crystal & space group & case & experimental value & functional & remark & theoretical min. direct gap [eV] \\
\hline
monoclinic ordered GeS₀.₅Se₀.₅ & P2₁/m & under uniaxial strain of -1.5% in the [010] direction & unstrained GeS0.5Se0.5 (alloy, Pnma): smallest direct gap = 1.38 eV (polarised absorption and photoreflectance) & rev-vdW-DF2 & - & 0.999 \\
Ga3AlIn2N6 & P31m & +3% uniaxial strain along [1-100] & - & HSE06@PBE & - & 2.253 \\
wolframite-type ScTaO₄ & - & - & - & HSE & - & 5.761 \\
monoclinic LuAlSi₂O₇ & C2/c & at the lattice parameters of LuScSi₂O₇ & - & mBJ & - & 5.804 \\
rhombohedral ordered Cs₀.₅Na₀.₅Cl & R3̄m & - & - & GW (G₀W₀@PBE) & - & 7.171 \\
trigonal Mg₂ZnO₃ & P3̄m1 & under uniaxial strain of +0.8% in the [0001] direction & - & HSE06@PBE & - & 5.043 \\
Sr3HfTi2O9 & P-3m1 & - & - & GGA-PBEsol & - & 2.440 \\
monoclinic LaBa₂TaO₆ & C2/m & at the lattice parameters of LaPb₂TaO₆ & - & HSE06@PBE & - & 5.431 \\
B20 FeSi & - & under uniaxial strain of -4.5% in the [111] direction & unstrained FeSi (cubic FeSi (B20), P213): smallest direct gap = 0.07 eV (single crystal, 7 K, spectroscopic ellipsometry) & HSEsol & doubtful: the step to a band edge, which was taken from another method's bands, may not hold here & 1.255 \\
cubic Sr₃PCl₃ & Pm3̄m & at the lattice parameters of Ca₃PCl₃ & - & GGA-PBEsol & - & 0.869 \\
ZrSi3O8 & P-4m2 & +3% biaxial strain in the (001) plane & - & GGA-PBEsol & - & 4.830 \\
CuGaBr4 & C2/m & +1% uniaxial strain along [010] & - & HSE & - & 1.801 \\
orthorhombic SnGe₂SiO₈ & Pmmm & +0.75% biaxial strain parallel to (001) & - & PBE0@PBE & - & 3.701 \\
trigonal ordered Ge₀.₂₅Si₀.₇₅ & P3m1 & under uniaxial strain of +1.6% in the [0001] direction & - & PBE0@PBE & - & 1.951 \\
monoclinic VNbO₅ & Pm & +1.6% biaxial strain parallel to (001) & - & r²SCANh & - & 2.357 \\
monoclinic Bi₂TaNbO₈ & Pm & - & - & HSE06@PBE & - & 4.073 \\